First-principles data

[HSE06] Cu2Co (P-3m1, trigonal) (remark: doubtful; without LO-TO splitting): top zone-centre optical mode = 246 1/cm
[HSE06] CdSe (I4/m, tetragonal) (remark: without LO-TO splitting): top zone-centre optical mode = 220 1/cm
[HSE06+D3(BJ)] Ga6Se5S (P3m1, trigonal), +0.8% uniaxial strain along [1-100] (remark: without LO-TO splitting): top zone-centre optical mode = 338 1/cm
[MACE-MPA-0 (machine-learned potential)] Ta7Pt (I4/mmm, tetragonal) (remark: without LO-TO splitting): top zone-centre optical mode = 155 1/cm
[r²SCAN+D3(BJ)-ATM] GaAlS3 (Cc, monoclinic), +1.5% uniaxial strain along [001] (remark: without LO-TO splitting): top zone-centre optical mode = 505 1/cm
[PET-OMAD-S+D3(BJ) (machine-learned potential)] BaGaH5 (F-43m) (remark: without LO-TO splitting): top zone-centre optical mode = 1791 1/cm
[PBEsol] CaFe2S4 (I4/m) (remark: without LO-TO splitting): top zone-centre optical mode = 424 1/cm
[PET-OMat-S (machine-learned potential)] MnFe2Ni (I4/mmm, tetragonal), +2% biaxial strain in the (001) plane, other dimensions held (remark: without LO-TO splitting): top zone-centre optical mode = 246 1/cm
[HSE06] AgBSe2 (Cc, monoclinic), at 4 GPa (remark: without LO-TO splitting): top zone-centre optical mode = 845 1/cm
[EAM (force field)] AgCu (Pm-3m, cubic) (remark: without LO-TO splitting): top zone-centre optical mode = 188 1/cm
[HSE06] K2ThCl4IBr (Cm, monoclinic) (remark: without LO-TO splitting): top zone-centre optical mode = 291 1/cm
[HSE06] Hf2GeN (P6_3/mmc, hexagonal) (remark: without LO-TO splitting): top zone-centre optical mode = 543 1/cm
[PBEsol] W2IrNiCu2Al2 (P-4m2, tetragonal) (remark: without LO-TO splitting): top zone-centre optical mode = 334 1/cm
[PET-OMat-S (machine-learned potential)] Rb2PI5 (I4mm, tetragonal) (remark: without LO-TO splitting): top zone-centre optical mode = 317 1/cm
[HSE06] SrYPt2Ga2 (P-3m1, trigonal) (remark: without LO-TO splitting): top zone-centre optical mode = 203 1/cm
[HSE06] Y4Au3Li (P4/mmm, tetragonal), -2.4% biaxial strain in the (001) plane (remark: without LO-TO splitting): top zone-centre optical mode = 339 1/cm
[vdW-DF3-opt1] MgAu3B (Pm-3m, cubic) (remark: without LO-TO splitting): top zone-centre optical mode = 461 1/cm
[PBEsol] Mg5NbO6 (C2/m, monoclinic) (remark: doubtful: a missing or small moment may come from starting with too little spin, or none; without LO-TO splitting): top zone-centre optical mode = 563 1/cm
[PBEsol] SnAgSb (P4/nmm, tetragonal) (remark: without LO-TO splitting): top zone-centre optical mode = 114 1/cm
[PET-OMat-S (machine-learned potential)] W5Al (P4/mmm, tetragonal), on the lattice of Cr5Al (remark: without LO-TO splitting): top zone-centre optical mode = 468 1/cm
[PBEsol] Mg3Mn2HgS6 (P3m1, trigonal) (remark: not the ground state; without LO-TO splitting): top zone-centre optical mode = 386 1/cm
[MACE-MPA-0 (machine-learned potential)] delafossite CuInO2 (R-3m, rhombohedral) (remark: without LO-TO splitting): top zone-centre optical mode = 581 1/cm; vs experiment: highest zone-centre phonon 678 cm⁻¹ (3-layer polytype, powder, Raman)
[r2SCAN] RuSn2 (I4/mcm, tetragonal), +0.8% biaxial strain in the (100) plane (remark: without LO-TO splitting): top zone-centre optical mode = 223 1/cm
[r2SCAN] TiAg (Pmma, orthorhombic), -1.2% biaxial strain in the (010) plane (remark: without LO-TO splitting): top zone-centre optical mode = 231 1/cm